Calculated properties

GeBi2Te4 (R-3m) by vdW-DF-cx => formation energy -0.2 eV per atom [measured: formation enthalpy -149.8 kJ/mol, or -0.2218 eV/atom (powder, 298 K, EMF of concentration cells)]
InAlO3 (C2/m) by MACE-MPA-0 (machine-learned potential) => formation energy -2.4 eV per atom
Ru2NiAl3 (Cmmm) by PBE (remark: doubtful: it includes the strain energy of another functional's geometry) => formation energy -0.7 eV per atom
PbGeSi6C6Sn2 (Pm) by rSCAN (remark: doubtful: it includes the strain energy of another functional's geometry) => formation energy 0.4 eV per atom
ordered ZnS0.4Se0.4Te0.2 (Imm2) by PBEsol => formation energy -0.7 eV per atom
ordered Hf0.5Ti0.5GeSi (C2) by PBE (remark: doubtful: it includes the strain energy of another functional's geometry) => formation energy -0.4 eV per atom
GaBAl6N8 (F-43m) by PET-OMat-S (machine-learned potential) => formation energy -1.2 eV per atom
Nb2Cd3P4 (P-43m) by PET-OMAD-S (machine-learned potential) => formation energy -0.1 eV per atom
WMoN2 (P3m1) by PET-OMat-S (machine-learned potential) => formation energy -0.4 eV per atom
L12 Fe3Al by r2SCAN+rVV10 (remark: doubtful: it includes the strain energy of another functional's geometry) => formation energy -0.2 eV per atom [measured: Fe3Al (Fm-3m): formation enthalpy -78 kJ/mol (assessed experimental data)]
CdLi4Na2Cl8 (I4/mmm) by r2SCAN (remark: doubtful: it includes the strain energy of another functional's geometry) => formation energy -1.9 eV per atom
HfY2O5 (Cmcm) by SevenNet-0 (machine-learned potential) => formation energy -3.6 eV per atom
Ge3Si3N8 (Cc) by PBEsol (remark: doubtful: it includes the strain energy of another functional's geometry) => formation energy -0.7 eV per atom
TiSi3C4 (P3m1) by PBEsol => formation energy -0.2 eV per atom
Eu4SeS3 (Pm-3m) by MACE-MPA-0 (machine-learned potential) => formation energy -2.1 eV per atom
WMo2S6 (Cm), sheet, 1 layer by PET-OMAD-S+D3(BJ) (machine-learned potential) => formation energy -0.9 eV per atom
VHf3Se8 (C2/m) by PBE+D3(BJ) (remark: doubtful) => formation energy -1.1 eV per atom
ordered GeTe0.5Se0.5, sheet by PBE => formation energy -0.1 eV per atom
NaHFCl (R3m) by PET-MAD-S 1.6+D3(BJ) (machine-learned potential) => formation energy -1.9 eV per atom
AlMnY (P4/nmm) by PET-OMat-S (machine-learned potential) => formation energy -0.2 eV per atom
Bi3Y8SbS6 (P-6m2) by revPBE (remark: doubtful: it includes the strain energy of another functional's geometry) => formation energy -1.4 eV per atom
PtHfS2Se2 (Pm) by rev-vdW-DF2 => formation energy -0.9 eV per atom
VZrAs2Cl2 (Pm) by LDA (remark: doubtful: it includes the strain energy of another functional's geometry) => formation energy -0.8 eV per atom
PdPtGeSi (P21/m) by PBEsol => formation energy -0.6 eV per atom